Calculated properties

[r2SCAN] Sc2TiIr5B2 (P4/mbm, tetragonal), face: (0 0 1), rich: B: surface energy of the lowest termination of (001) at the B-rich limit = 2.13 J/m², work function of the lowest termination of (001) at the B-rich limit = 2.48 eV
[r2SCAN] YCrB4 (Pbam, orthorhombic): largest atomic moment = 1.66 μB, magnetisation = 0.00 T, size of the spin polarisation at Fermi level = 0.00 %, lead of parallel spins over the best other order = -224 meV per magnetic atom
[r2SCANh] Mg4Hg4Si8P15N (P1): volume = 20.2 Å³/atom
[r2SCAN] ThPtSi(105) surface (I4_1md, tetragonal): surface energy = 1.58 J/m2
[r2SCAN+rVV10] stannite-type Cu2HgGeTe4(102) surface: surface energy = 0.47 J/m2
[r2SCAN+rVV10] Pb6SiO8 (F-43m, cubic): magnetic moment = 0.00 μB/atom
[r2SCAN+rVV10] orthorhombic BaCu2S2(111) surface: surface energy = 0.80 J/m2
[RPBE] Ge5SbTe7(001) surface (Cm, monoclinic) (remark: relaxed again to a c axis 14% longer than its try's): adsorption energy of CO by RPBE = -0.01 eV, adsorption energy of COOH by RPBE = 0.21 eV, adsorption energy of CO less that of COOH by RPBE = -0.22 eV
[the study of doping limits (r2SCAN+rVV10, against HSE06's band edges)] SbSe2 (C2/m): n-type doping limit below the conduction-band bottom = 0.51 eV, p-type doping limit above the valence-band top = -0.38 eV, lower doping limit = -0.38 eV
[r2SCAN] SmRh3Ge2 (Imma): density = 9.89 g/cm³, energy above competing phases = -29 meV/atom, states at Fermi level = 0.15 per eV per atom
[r2SCAN] half-Heusler HfCoSb (F-43m, cubic), ISPIN = 1: density = 10.89 g/cm³, cohesive energy = 5.24 eV/atom
[r2SCAN+rVV10] HfMoO4 (Cmmm): formation energy = -2.87 eV/atom
[r2SCAN] Ca3Mn2O7 (Cmc2_1, orthorhombic): density = 4.30 g/cm³, energy above competing phases = 2 meV/atom, cohesive energy = 5.45 eV/atom
[r2SCAN+U] Cd2CoTeO6 (P2_1/c, monoclinic): largest atomic moment = 2.62 μB, magnetisation = 0.00 T, lead of parallel spins over the best other order = -4 meV per magnetic atom
[r2SCAN] D024 ZrPd3 (P63/mmc), (0001) surface (remark: on the first side of (0001), next to Pd and Zr): energy of H2S's fragments side by side in r2SCAN = -1.74 eV
[r2SCAN] AgMg15Si16O48 (Cmm2, orthorhombic) (remark: the magnetic order is undecided): magnetic moment = 0.01 μB/atom
[r2SCAN] Ir3Si (Cmcm, orthorhombic): volume = 14.0 Å³/atom
[r2SCAN] YGe3 (Pm-3m, cubic): formation energy = -0.33 eV/atom
[r2SCAN] PdCu2Zn5 (I4/mmm): shear modulus = 35 GPa, Young's modulus = 96 GPa
[an optimally tuned hybrid (PBE-based)] HgCdS2 (P-4m2, tetragonal): tuned share of exact exchange at short range = 26.5 %, spread of the Wannier function that it's tuned on = 2.67 Å²
[r2SCAN+rVV10, with faces that a learned potential relaxed and DFT didn't] Y5InSe4 (I4/m), face: (0 0 1): formation energy of a 5 nm particle, from slabs that a learned potential relaxed and DFT didn't = -1.592 eV per atom
[r2SCAN] hexagonal Mn3Sn: volume = 16.5 Å³/atom [lab value: volume = 15.77 Å³/atom (diffraction)]
[r2SCAN] Sc4MgPt5 (P4/mmm, tetragonal): shear modulus = 44 GPa, Young's modulus = 119 GPa
[RPBE] TlCu4Se3 (P4/mmm), (001) surface (remark: relaxed again to a volume 9% larger than its try's): adsorption energy of O by RPBE = 2.29 eV, adsorption energy of H2O by RPBE = -0.13 eV, adsorption energy of O less that of H2O by RPBE = 2.42 eV
[r2SCAN+rVV10] CdZn2Te3 (Cc): electron mass in the lightest direction = 0.11 mₑ, electron mass in the heaviest direction = 0.11 mₑ, electrons' distance to the next band at their edge = 0.60 eV, electrons' least distance to the next band, among the states near their edge = 0.52 eV, distance from the electrons' edge to the other spin's = 0.00 eV, hole mass in the lightest direction = 0.46 mₑ
[r2SCAN+rVV10] SrIn2Te2Se2 (Cccm): static permittivity that screens a point charge = 13.7
[r2SCAN] MoPd2 (Immm, orthorhombic): volume = 14.8 Å³/atom
[r2SCAN, from the Fermi surface] Ca2MnIr3 (R-3m, rhombohedral): mean plasma frequency = 2.62 eV
[r2SCAN+rVV10] HfTi7N8(100) surface (Fm-3m, cubic): surface energy = 1.79 J/m2
[r2SCAN] Hf4SiN3 (P6_3/mmc, hexagonal), iron interstitial defect (remark: with the framework broken): binding energy of one added Fe atom = 0.48 eV
[a hydrogen-like model (on r2SCAN's band mass)] CuAu-ordered InGaP2, carbon dopant on a phosphorus site (remark: a hydrogen-like estimate): defect's acceptor level, above the valence-band top = 0.04 eV, defect's deepest level, from the nearer band edge = 0.04 eV
[r2SCAN] Ti2Sn3O10 (P-42_1m, tetragonal): formation energy = -2.43 eV/atom